Computed values

With DFT-r2SCAN, we obtain for Ir₂InGa₂ (Pcca, No. 54) a volume of 17 Å³ per atom. With DFT-HSE06, we obtain for KMgP (P4/nmm, No. 129) a volume of 25 Å³ per atom. Calculations on Ta₂CN (P4/mmm, No. 123) with DFT-r2SCAN yield a volume of 11 Å³ per atom. Calculations on pyrochlore Y2Ti2O7 (Fd-3m) with DFT-HSE06 yield a volume of 12 Å³ per atom. In the lab, Y2Ti2O7 (Fd-3m) shows a volume of 11.70 Å³/atom (293 K, diffraction). Calculations on Rb₆BaCa₄Zr₃O₁₄ (C2, No. 5) with HSEsol yield a volume of 16 Å³ per atom. With DFT-r2SCAN, we obtain for ScZr₂Co (Pnma, No. 62) a volume of 20 Å³ per atom. Calculations on CaYNiGa₃ (P4̄m2, No. 115) with DFT-PBEsol yield a volume of 20 Å³ per atom. Calculations on Co₈Se₃S₁₃ (R3, No. 146) with DFT-r2SCAN yield a volume of 15 Å³ per atom. Calculations on CaTi2O4-type MgAl₂O₄ with DFT-HSE06 yield a volume of 8 Å³ per atom. Experimentally, MgAl2O4 (Fd-3m) has a volume of 9.87 Å³/atom (diffraction). Calculations on NiRh2O6 (P42/mnm) with DFT-r2SCAN yield a volume of 10 Å³ per atom. With DFT-r2SCAN, we obtain for KHgF₃ (Pnma, No. 62) a volume of 17 Å³ per atom. In experiments on KHgF3 (Cmmm), the volume is 17.15 Å³/atom (diffraction). With DFT-r2SCAN, we obtain for La₃Pd₃Sn₂ (Cmcm, No. 63) a volume of 25 Å³ per atom. With DFT-r2SCAN, we obtain for Na2Al2O(BO3)2 (P-31c) a volume of 12 Å³ per atom. When it is measured, the volume is 11.78 Å³/atom (diffraction). Calculations on Tl₃GaTe₄ (I4̄2m, No. 121) with r2SCAN+rVV10 yield a volume of 32 Å³ per atom. With DFT-r2SCAN, we obtain for Zr₇C₃O₆ (P3̄1m, No. 162) a volume of 13 Å³ per atom. Calculations on Ca₂Ta₄C₅ (P3̄m1, No. 164) with DFT-r2SCAN yield a volume of 14 Å³ per atom. Calculations on Ba3BeO4 (R-3c) with DFT-r2SCAN yield a volume of 18 Å³ per atom. With r2SCAN+D4, we obtain for V2O5 (P63/m) a volume of 15 Å³ per atom. When V2O5 (Pmmn) is measured, the volume is 12.65 Å³/atom (diffraction). Calculations on Ba₂Bi₂O₅ (P2₁/c, No. 14) with DFT-HSE06 yield a volume of 19 Å³ per atom. With DFT-r2SCAN, we obtain for Hf3InB4Bi (P3m1) a volume of 15 Å³ per atom. With DFT-r2SCAN, we obtain for La₃Co₄Si₄Cl (I4̄m2, No. 119) a volume of 19 Å³ per atom. Calculations on Mn₈Sn₅ (Pnma, No. 62) with DFT-r2SCAN yield a volume of 18 Å³ per atom. Calculations on BaMg₂Sb₂ (P3̄m1, No. 164) with r2SCAN+rVV10 yield a volume of 32 Å³ per atom. When BaMg2Sb2 (P-3m1) is measured, the volume is 31.92 Å³/atom (diffraction). Calculations on scheelite SrWO₄ (I4₁/a, No. 88) with DFT-r2SCAN yield a volume of 15 Å³ per atom.